crystal	symmetry	case	theory	remark	result	measured
Ni3CoSiGe	#187	-	r2SCAN	-	reflectance at 589 nm 50.80 %; refractive index at 589 nm 2.313; extinction coefficient at 589 nm 2.798; refractive index at 193 nm 2.325; extinction coefficient at 193 nm 2.259	-
BaAu	Pnma	-	PBEsol	-	volume 31.7 Å³ per atom	volume = 32.83 Å³/atom (diffraction)
AlInIr2Ti2Mg2	#115	(001) biaxial strain, ε = +0.5%	WC	-	hole mass (harmonic mean over directions) 0.683 m_e	-
TlSe-type In0.5Ga0.5Se	-	input structure in space group P4/ncc	HSE06	doubtful: it includes the strain energy of another functional's geometry	formation energy -0.61 eV per atom	-
Nb3TiSSe7	#156	-	r2SCAN+D3(BJ)	-	density 5.857 g/cm³; mean distance to the nearest neighbour 2.564 Å; lattice constant a 3.483 Å; lattice constant c 24.60 Å; mean distance from the Nb site to its 6 nearest neighbours 2.581 Å	-
CuCaO2	#65	(010) biaxial strain, ε = +1.5%	HSE06	-	volume 12.1 Å³ per atom	-
HgS	#160	-	r2SCAN	-	bulk modulus 58 GPa	HgS (cinnabar, P3121): bulk modulus = 19.4 GPa (powder, compressibility data)
CuSb	#11	at 4 GPa	r2SCAN	-	longest distance from Sb to its first shell of neighbours 2.879 Å; change in volume -3.940 %	-
Zn6NbMn	#123	-	r2SCAN+rVV10	-	net magnetic moment 0.33 μB per atom	-
beta-acetonitrile (C2H3N)	-	at 1 GPa	rVV10	-	volume 8.8 Å³ per atom	C2H3N (Cmc21) at ambient pressure: volume = 10.74 Å³/atom (206 K, diffraction)
HgGa2SSe3	P1	-	r2SCAN	-	calculated band gap 1.50 eV	-
GaInB2P4	#1	-	r2SCAN	-	volume 16.7 Å³ per atom	-
Al2CrZr3C2	#156	fixed Ta3CrAl2C2 cell	PBEsol	-	density of states within about 0.2 eV of the Fermi level 0.535 states/eV per atom	-
Zn6S2Te3Se	#1	at 4 GPa	r2SCAN	-	mean electron effective mass 0.15 electron masses	-
PbZrO3	R-3	+1% uniaxial strain along [0001]	HSE06	doubtful: it relaxed to a cell whose proportions differ from the given one's by over 8%	calculated smallest direct gap 4.902 eV; hole mass (harmonic mean over directions) 0.681 m_e; energy relative to the unstrained cell 0.355 meV/atom; uniaxial stress, positive in tension 0.073 GPa	-
FeCeC2	#9	-	HISS	-	calculated band gap 0.59 eV	-
PbGe3	#115	-	PBEsol	-	volume 27.0 Å³ per atom	-
Ga3AlAs3Sb	R3m	-	PET-OMat-S+D3(BJ) (machine-learned potential)	-	lowest optical phonon at the zone centre (negative if imaginary) 39.91 cm⁻¹	-
Al4PdNiMn2	#47	(001) biaxial strain, ε = +4.5%	r2SCAN	-	net magnetic moment 0.70 μB per atom	-
cubic Na3SbSe4	-	at 1.5 GPa	HSE06@PBE	-	calculated smallest direct gap 1.694 eV	-
KSiN5O2	P21/c	-	PBEsol	without LO-TO splitting	highest zone-center phonon frequency 1463 cm⁻¹	-
ordered Si0.5Ge0.5S2	#82	(100) biaxial strain, ε = -3%	PBEsol	-	energy relative to the unstrained cell 10.24 meV/atom; mean in-plane stress, positive in tension -2.300 GPa	-
C30H32N2O2	#2	-	rVV10	-	calculated smallest direct gap 0.783 eV	-
Cs2MgPb	Cmcm	-	HSE06	-	calculated band gap 0.36 eV	-